At the DFT-HSE06 level, Sb1 Sc1 Se3 Sr3 in P4/mmm shows a calculated direct gap E$_g$^dir of 0.51 eV.
According to DFT-r2SCAN, PbThV2O8 in I-4m2 has a m$_h$* along the heaviest direction of 1.55 m0, a vertical energy spacing from the valence band edge to the next band below of 1.27 eV, a smallest splitting between the lowest and next conduction bands near the conduction band minimum of 0.39 eV, a minimum splitting between the top two valence bands near the VBM of 1.10 eV and a N$_v$*K* (electrons) of 0.9.
According to anisotropic Eliashberg theory in PBEsol, the Ti-Nb-Hg-In compound Ti$_3$Nb$_3$HgIn in Pmm2 has a critical temperature within the anisotropic Migdal–Eliashberg formalism of 1.8 K.
At the r2SCAN+rVV10 level, LaGeI in P-3m1 shows a magnetic moment per atom of 0.00 μ_B/atom.
At the DFT-r2SCAN level, Li2RuF in R-3m, No. 166 shows an enthalpy of formation of -1.43 eV per atom.
At the r2SCAN+D4 level, MoO3 in Cm shows a volume per atom of 16.0 Å3/atom. Experimentally, MoO3 (Pnma) has a volume of 12.69 Å³/atom (diffraction).
At the r2SCAN+rVV10 level, B1 N1 Zn1 in R-3m shows an enthalpy of formation of -0.91 eV per atom.
At the DFT-r2SCAN level, L10 PdZn shows a magnetic moment per atom of 0.00 μ_B/atom.
At the DFT-r2SCAN level, Li2ZrF6 in P42/mnm shows a mass density of 3.51 g/cm³, an energy relative to the most stable decomposition products of 27 meV per atom and an atomisation energy per atom of 5.23 eV per atom.
At the optB86b-vdW level, rock-salt KBr in Fm-3m shows a volume per atom of 35.3 Å3/atom. In the lab, KBr (Fm-3m) shows a volume of 35.94 Å³/atom (diffraction).
According to DFT-HSE06, B1 RbH has a magnetic moment per atom of 0.00 μ_B/atom.
At the DFT-r2SCAN level, NaBr3 in R-3m shows a volume per atom of 35.3 Å3/atom.
At the DFT-r2SCAN level, double perovskite Cs$_2$AgAuCl$_6$ in I4/mmm shows an electron density-of-states effective mass of 2.39 m0, an effective electron mass m$_n$* in the direction of lowest mass of 0.26 m0, an energy of the next band above the CBM at the same k-point, relative to the CBM of 3.86 eV, a hole density-of-states effective mass of 1.35 m0, a smallest principal effective mass of holes of 0.47 m0 and a m$_h$* along the heaviest direction of 0.48 m0.
At the DFT-r2SCAN level, Cl2 Hg2 Se1 in I-4m2 shows a calculated E$_{gap}$ of 0.72 eV.
At the r2SCAN+rVV10 level, potassium gold thallium selenide (K$_6$AuTlSe$_3$) in P6$_3$mc shows an enthalpy of formation of -0.93 eV per atom.
At the PBEsol, quasi-harmonic to first order level, B4 C4 Sm1 Th1 in P4/m shows a mean linear thermal expansivity at room temperature calculated with the PBEsol functional of 5.1 ppm/°C, a mean linear CTE (300–1000 K, PBEsol) of 6.5 ppm/°C and a mode-averaged Grüneisen parameter at room temperature calculated with the PBEsol functional of 1.19.